Simulation summary

1. B3 aluminum antimonide: PET-OMat-S+D3(BJ) (machine-learned potential) (remark: without LO-TO splitting) maximum zone-center phonon frequency (no LO-TO splitting) 317 cm-1 [expt.: highest zone-centre phonon = 319 cm⁻¹ (infrared reststrahlen reflectivity)]
2. YKO2 in R-3m, rhombohedral: r2SCAN (remark: without LO-TO splitting) maximum zone-center phonon frequency (no LO-TO splitting) 480 cm-1
3. ordered PtPdSi0.5Ge1.5 in Pm, monoclinic: MACE-MPA-0 (machine-learned potential) (remark: without LO-TO splitting) maximum zone-center phonon frequency (no LO-TO splitting) 326 cm-1
4. Ba2SbI in P4/mmm, tetragonal, (001)-plane biaxial strain: +0.8%: PBE (remark: without LO-TO splitting) maximum zone-center phonon frequency (no LO-TO splitting) 109 cm-1
5. ordered Sn0.2Ge0.4Si0.4 in R3m, rhombohedral: PBE (remark: without LO-TO splitting) maximum zone-center phonon frequency (no LO-TO splitting) 370 cm-1
6. MgIr2Al in Fm-3m: r2SCAN (remark: without LO-TO splitting) maximum zone-center phonon frequency (no LO-TO splitting) 370 cm-1
7. ordered Hf0.5Ti0.5SiO4 in Immm, orthorhombic: r2SCAN (remark: without LO-TO splitting) maximum zone-center phonon frequency (no LO-TO splitting) 892 cm-1
8. Y2SiWO8 in I-4, tetragonal: MACE-MPA-0 (machine-learned potential) (remark: without LO-TO splitting) maximum zone-center phonon frequency (no LO-TO splitting) 874 cm-1
9. Ti2N2O in Cmc2_1, orthorhombic: MACE-MPA-0 (machine-learned potential) (remark: without LO-TO splitting) maximum zone-center phonon frequency (no LO-TO splitting) 743 cm-1
10. gallium vanadate in Cmmm, orthorhombic: MACE-MPA-0+D3(BJ) (machine-learned potential) (remark: without LO-TO splitting) maximum zone-center phonon frequency (no LO-TO splitting) 757 cm-1
11. CHf3O8 in R3m, rhombohedral: MACE-MPA-0 (machine-learned potential) (remark: without LO-TO splitting) maximum zone-center phonon frequency (no LO-TO splitting) 1048 cm-1
12. AlNiCoRu in F-43m, cubic: PBEsol (remark: without LO-TO splitting) maximum zone-center phonon frequency (no LO-TO splitting) 348 cm-1